Measurements on unstrained GaP (F-43m) find a volume of 20.24 Å³/atom (diffraction). We ran SevenNet-0 (machine-learned potential) on 2H-gallium monophosphide (-0.8% isotropic strain within the (10-10) plane) and found that its V/N is 20.7 Å^3/atom.